Calculated properties

At the DFT-LDA level, Sc2In [P63/mmc, #194] shows a density of states within about 0.2 eV of the Fermi level of 1.508 states/eV per atom.

At the PET-OMat-S+D3(BJ) (machine-learned potential) level, W2SSe3 [P3m1, #156] (ε_[1-100] = -0.5%, uniaxial) shows a volume of 19 Å³ per atom.

At the DFT (PBE) level, TaMo3 [Cmmm, #65] shows a volume of 16 Å³ per atom.

According to RPBE, willemite-II Si3N4 [I-43d, #220] (remark: doubtful) has a hole mass (harmonic mean over directions) of 1.384 m_e.

At the SevenNet-l3i5 (machine-learned potential) level, anduoite (RuAs2) (uniaxially strained by +1.5% along [010], zero transverse strain) (remark: without LO-TO splitting) shows a top optical phonon of 284 cm⁻¹.

At the DFT (PBE) level, Ga2TeS [R-3m] shows a density of states within about 0.2 eV of the Fermi level of 0.456 states/eV per atom and a mean Fermi velocity of 8.029 10⁵ m/s.

According to DFT (PBE), Ge3Si7 [Cm, #8] has a calculated band gap of 0.4 eV. Experiment gives Si0.70Ge0.30 (alloy, amorphous) an optical gap of 1.5 eV (film, hydrogenated (a-Si1-xGex:H)).

According to HSE06+D3(BJ), TiSiC2 [Cm, #8] (at p = 6 GPa) has a calculated smallest direct gap of 1.688 eV.

At the GW (G₀W₀@PBEsol) level, BiSbSeTe2 [R3m, #160] (remark: doubtful: the gap is so narrow that the bands may be crossed or inverted) shows a calculated band gap of 0.1 eV.

According to r2SCAN meta-GGA, γ-Ge3N4 [Fd-3m, #227] has a volume of 10 Å³ per atom.

At the DFT-LDA level, Si2N2O [Cmc21, #36] (ε_[100] = +2.4%, uniaxial) shows a lattice constant a of 9.100 Å, a lattice constant b of 5.451 Å, a lattice constant c of 4.829 Å, a density of 2.778 g/cm³, a mean distance to the nearest neighbour of 1.670 Å and a shortest distance from Si to its first shell of neighbours of 1.637 Å. When Si2N2O (Cmc21) is measured, a = 8.871, b = 5.491, c = 4.85 Å (diffraction, on the paper's own axes). When unstrained Si2N2O (orthorhombic, Cmc21) is measured, the density is 2.81 g/cm³ (theoretical (full) density).

At the r2SCAN+D3(BJ)-ATM level, Sr2CaTi3O9 [P4/mmm, #123] shows a calculated smallest direct gap of 2.693 eV.

At the DFT (PBEsol) level, SiO2 [Cc, #9] shows a volume of 16 Å³ per atom. In experiments on it, the volume is 14.65 Å³/atom (diffraction).

According to optB86b-vdW, Al2CS [R3m, #160] has a lowest optical phonon at the zone centre (negative if imaginary) of 145.9 cm⁻¹.

According to HSE06 hybrid DFT, a 2D slab of VSe2 (under an in-plane biaxial strain of +0.8%) (remark: not the ground state; doubtful) has a net moment of 0.3 μB per atom.

At the DFT (PBEsol) level, a 2D slab of FeVSe2Te2 (remark: doubtful) shows a work function of 4.2 eV.

According to r2SCAN meta-GGA, NbWCN [Pmma, #51] (ε_biax = -4.5% in the (001) plane) has a lattice constant a of 5.298 Å, a lattice constant b of 2.828 Å, a lattice constant c of 5.277 Å, a density of 12.72 g/cm³, a mean distance to the nearest neighbour of 2.145 Å and a shortest distance from W to its first shell of neighbours of 2.135 Å.

According to rigid-ion Morse (force field), Zr3TiO8 [C222, #21] (ε_biax = -2.25% in the (100) plane) has a volume of 13 Å³ per atom.

According to PET-OMat-S (machine-learned potential), a 2D slab of Hf2ZrS4Se2 (uniaxial ε = +0.8% along the shortest lattice translation) has an energy relative to the unstrained cell of 0.526 meV/atom and a uniaxial stress, positive in tension of 0.532 N/m.

At the DFT-LDA level, SnMoS2Se2 [P3m1, #156] (ε_biax = +1.6% in the (0001) plane, all other strains zero) shows a density of states within about 0.2 eV of the Fermi level of 0.259 states/eV per atom, an energy relative to the unstrained cell of 5.582 meV/atom and a mean in-plane stress, positive in tension of 2.829 GPa.

According to DFT (PBEsol), La2AlGaSe6 [P4/mmm] has a density of 5.968 g/cm³, a mean distance to the nearest neighbour of 2.634 Å, a lattice constant a of 4.889 Å, a lattice constant c of 9.874 Å and a mean distance from the Se site to its 2 nearest neighbours of 2.453 Å.

At the vdW-DF-cx level, AlB5N6 [Amm2, #38] (at p = 1 GPa) shows a calculated band gap of 3.0 eV.

At the DFT (PBE) level, Cu2PbPAs [P4mm] (at 6 GPa) shows a change in volume of -8.463 %.

According to PBE+D3(BJ), W2MoReSe8 [P3m1, #156] (ε_biax = -0.75% in the (10-10) plane) has a volume of 19 Å³ per atom.

According to GW (G₀W₀@PBE), rock-salt CaSe [Fm-3m] has a calculated band gap of 3.7 eV. In experiments on it, the band gap is 3.85 eV (NaCl type, single crystal, 2 K, indirect, X conduction band to Gamma valence band).

At the PET-MAD-S 1.6+D3(BJ) (machine-learned potential) level, SnSi6C7 [R3m, #160] (ε_[0001] = -2.4%, uniaxial) shows an energy relative to the unstrained cell of 9.813 meV/atom and a uniaxial stress, positive in tension of -11.96 GPa.

At the PET-OMat-S (machine-learned potential) level, Si3As4 [P31c, #159] shows a lowest optical phonon at the zone centre (negative if imaginary) of 53.62 cm⁻¹.

At the DFT (PBEsol) level, Cd3Zn2S5 [I4/mmm] (on the lattice of Mg3Zn2S5) (remark: doubtful) shows a density of states within about 0.2 eV of the Fermi level of 0.099 states/eV per atom.

At the DFT (PBEsol) level, orthorhombic LaLuO3 (ε_biax = +1.6% in the (010) plane, all other strains zero) shows a calculated smallest direct gap of 4.111 eV. In experiments on unstrained LaLuO3 (perovskite, Pnma), the optical gap is 5.6 eV.

At the DFT (PBE) level, Hf3ZrCN3 [R3m, #160] shows a density of states within about 0.2 eV of the Fermi level of 0.291 states/eV per atom.

According to DFT (PBEsol), PtNiCu2Al4 [Pmmm, #47] (ε_biax = +1% in the (001) plane) has a lattice constant a of 3.043 Å, a lattice constant b of 5.898 Å, a lattice constant c of 5.819 Å, a density of 7.772 g/cm³, a mean distance to the nearest neighbour of 2.551 Å and a shortest distance from Al to its first shell of neighbours of 2.532 Å.

At the DFT (PBE) level, CoFe3B2 [Fmm2, #42] shows a volume of 9 Å³ per atom.